Simulation summary

We ran PBEsol on the Si2TaZr2 (100) surface [P4/mbm, #127] (film thickness 10.2 Å) and found that its electronic DOS in a window of about ±0.2 eV centered on the Fermi energy is 0.887 states/eV per atom.
We ran HSE12 on the (001) surface of CrIr2 [Cmcm] (10.6 Å film) and found that its electronic DOS in a window of about ±0.2 eV centered on the Fermi energy is 0.622 states/eV per atom.
When the Ba2InMg6 (100) surface [C2/m, #12] (film thickness 15.9 Å) is calculated with HISS (remark: doubtful), the electronic DOS in a window of about ±0.2 eV centered on the Fermi energy is 0.465 states/eV per atom.
When the Ag5Pt (10-10) surface [P-62m, #189] (film thickness 17.0 Å) is calculated with r2SCAN, the electronic DOS in a window of about ±0.2 eV centered on the Fermi energy is 0.277 states/eV per atom.
When the (11-20) surface of IrB3 [P-6m2] (8.7 Å film) is calculated with PBEsol, the electronic DOS in a window of about ±0.2 eV centered on the Fermi energy is 0.418 states/eV per atom.
When the (111) surface of Ag3ZnIn8 [Pm-3m] (3.8 Å film) is calculated with r2SCAN+D4 (remark: doubtful), the electronic DOS in a window of about ±0.2 eV centered on the Fermi energy is 0.201 states/eV per atom.
When the Ag2Ca4GaIn (11-20) surface [R-3m, #166] (film thickness 7.8 Å) is calculated with LDA, the electronic DOS in a window of about ±0.2 eV centered on the Fermi energy is 0.777 states/eV per atom.
We ran rev-vdW-DF2 on the hexagonal SnTi3 (10-10) surface (film thickness 10.1 Å) and found that its electronic DOS in a window of about ±0.2 eV centered on the Fermi energy is 1.513 states/eV per atom.
When the Hf4ScZn5 (101) surface [P4/mmm, #123] (film thickness 9.6 Å) is calculated with OFR2, the electronic DOS in a window of about ±0.2 eV centered on the Fermi energy is 0.928 states/eV per atom.
When the NiY2Zn (110) surface [Fm-3m, #225] (film thickness 12.1 Å) is calculated with MS1, the electronic DOS in a window of about ±0.2 eV centered on the Fermi energy is 0.655 states/eV per atom.
We ran LDA on the RhW (110) surface [P4/mmm, #123] (film thickness 9.7 Å) and found that its electronic DOS in a window of about ±0.2 eV centered on the Fermi energy is 0.868 states/eV per atom.
We ran PBEsol on the FePd5 (010) surface [Cmmm, #65] (film thickness 11.4 Å) and found that its electronic DOS in a window of about ±0.2 eV centered on the Fermi energy is 0.978 states/eV per atom, its spin polarization around the Fermi energy is -26.11 % and its largest single-site spin moment (m_max) is 3.359 Bohr magnetons.
We ran r2SCAN+SOC on IrPdSi2 [Pmc21, #26] and found that its electronic DOS in a window of about ±0.2 eV centered on the Fermi energy is 0.192 states/eV per atom.
We ran PBEsol on the CMo2N2Ta (11-20) surface [P-6m2, #187] (film thickness 5.8 Å) and found that its electronic DOS in a window of about ±0.2 eV centered on the Fermi energy is 0.556 states/eV per atom.
When the GeNiV (001) surface [P21/m, #11] (film thickness 6.7 Å) is calculated with TM, the electronic DOS in a window of about ±0.2 eV centered on the Fermi energy is 0.667 states/eV per atom.
We ran PBEsol on the MoTi2 (001) surface [I4/mmm, #139] (film thickness 4.7 Å) and found that its electronic DOS in a window of about ±0.2 eV centered on the Fermi energy is 1.352 states/eV per atom.
When the YZnZr2 (110) surface [P4mm, #99] (film thickness 4.6 Å) is calculated with HSE06, the electronic DOS in a window of about ±0.2 eV centered on the Fermi energy is 0.794 states/eV per atom.
When the CrB-type BNb (100) surface (film thickness 4.9 Å) is calculated with r2SCAN+D3(BJ)-ATM, the electronic DOS in a window of about ±0.2 eV centered on the Fermi energy is 0.643 states/eV per atom.
When GdMg3 [Fm-3m, #225] is calculated with HSE06 (remark: not the ground state), the electronic DOS in a window of about ±0.2 eV centered on the Fermi energy is 0.353 states/eV per atom, the spin polarization around the Fermi energy is 24.61 % and the largest single-site spin moment (m_max) is 7.252 Bohr magnetons.
When the LaSc5Zn4 (101) surface [P4/mmm, #123] (film thickness 13.1 Å) is calculated with HSE06, the electronic DOS in a window of about ±0.2 eV centered on the Fermi energy is 0.720 states/eV per atom.
When the (010) surface of TaNbWSi6 [Fmm2] (8.0 Å film) is calculated with PBEsol (remark: doubtful), the electronic DOS in a window of about ±0.2 eV centered on the Fermi energy is 0.511 states/eV per atom.
When a slab model of the (110) surface of Ir8Ru (around 12 Å thick, {100} surface in the parent cubic setting, substitutional Au on the outermost Ir sites) is calculated with HSE06, the electronic DOS in a window of about ±0.2 eV centered on the Fermi energy is 0.750 states/eV per atom.
We ran PBEsol on the MoV6 (11-20) surface [R-3, #148] (film thickness 5.6 Å) and found that its electronic DOS in a window of about ±0.2 eV centered on the Fermi energy is 1.611 states/eV per atom.
We ran HSEsol on the In3NiPd (10-10) surface [P-3m1, #164] (film thickness 7.7 Å) and found that its electronic DOS in a window of about ±0.2 eV centered on the Fermi energy is 0.350 states/eV per atom.
When the C2TaZr (100) surface [P4/nmm, #129] (film thickness 6.4 Å) is calculated with HSE06 (remark: doubtful), the electronic DOS in a window of about ±0.2 eV centered on the Fermi energy is 0.425 states/eV per atom.
We ran PBEsol on the (10-10) surface of ZrIrP [P-62m] (22.1 Å film) and found that its electronic DOS in a window of about ±0.2 eV centered on the Fermi energy is 0.639 states/eV per atom.
We ran OFR2 on the HfPdSi (10-10) surface [P-62m, #189] (film thickness 18.9 Å) and found that its electronic DOS in a window of about ±0.2 eV centered on the Fermi energy is 0.347 states/eV per atom.
We ran SOGGA on the Pt4Rh (110) surface [I4/m, #87] (film thickness 8.7 Å) and found that its electronic DOS in a window of about ±0.2 eV centered on the Fermi energy is 1.785 states/eV per atom.
When Pd3Sc2Y [P4/mmm, #123] is calculated with vdW-DF3-opt2, the electronic DOS in a window of about ±0.2 eV centered on the Fermi energy is 0.665 states/eV per atom.
We ran EV93 on the CoNi2Si5W (11-20) surface [P3m1, #156] (film thickness 5.6 Å) and found that its electronic DOS in a window of about ±0.2 eV centered on the Fermi energy is 0.578 states/eV per atom.
We ran r2SCAN on the NiRh2 (010) surface [Pmmn, #59] (film thickness 9.2 Å) and found that its electronic DOS in a window of about ±0.2 eV centered on the Fermi energy is 1.441 states/eV per atom, its spin polarization around the Fermi energy is -15.21 % and its largest single-site spin moment (m_max) is 0.965 Bohr magnetons.
When FeGeSc [I4/mmm, #139] is calculated with r2SCAN, the electronic DOS in a window of about ±0.2 eV centered on the Fermi energy is 0.357 states/eV per atom, the spin polarization around the Fermi energy is 8.00 % and the largest single-site spin moment (m_max) is 0.887 Bohr magnetons. In experiments on FeGeSc (P-62m), the ordered moment is 0.53 μB (for Fe, at 4 K, by neutron diffraction, on a single crystal).